Computed values

## HfPtS2Se2 (No. 156), uniaxial strain ε = +2% along [1-100]
r2SCAN+D3(BJ) results
remark: doubtful: the result may have an error that comes from the set-up or the analysis
electron effective mass m*: 0.55 m_0

## TaMoCo4 (F-43m)
EAM (force field) results
remark: without LO-TO splitting
highest optical phonon frequency at Γ: 425 cm⁻¹

## Mn2P2S3Se3 (No. 146)
r2SCAN0 results
calculated min. direct gap: 3.332 eV
largest on-site spin moment: 4.510 μ_B
measured: MnPS1.5Se1.5 (alloy, layered rhombohedral, MnPSe3 type, R-3): ordered moment = 4.37 μB (for Mn, 15 K, neutron magnetic PDF)

## VPtTe4 (P2/m)
r2SCAN+rVV10 results
net magnetic moment μ: 0.30 μB per atom

## SrAl2ZrO6 (No. 123)
SevenNet-l3i5 (machine-learned potential) results
atomic volume: 10.3 Å³ per atom

## NiZnAl2 (No. 11), biaxially strained by +2% in the (010) plane
PBE results
unit-cell edge length a: 6.371 angstrom
unit-cell edge length b: 2.866 angstrom
lattice constant c: 6.429 angstrom
mass density: 5.050 g/cc
average nearest-neighbor distance: 2.501 angstrom
shortest bond length from Ni to its first coordination sphere: 2.451 angstrom

## ZrMoSi4 (No. 3), uniaxial strain ε = -0.8% along [001]
PBE results
atomic volume: 15.0 Å³ per atom

## GeS, sheet, on the lattice of SnS
PBE+SOC results
electron effective mass m*: 0.36 m_0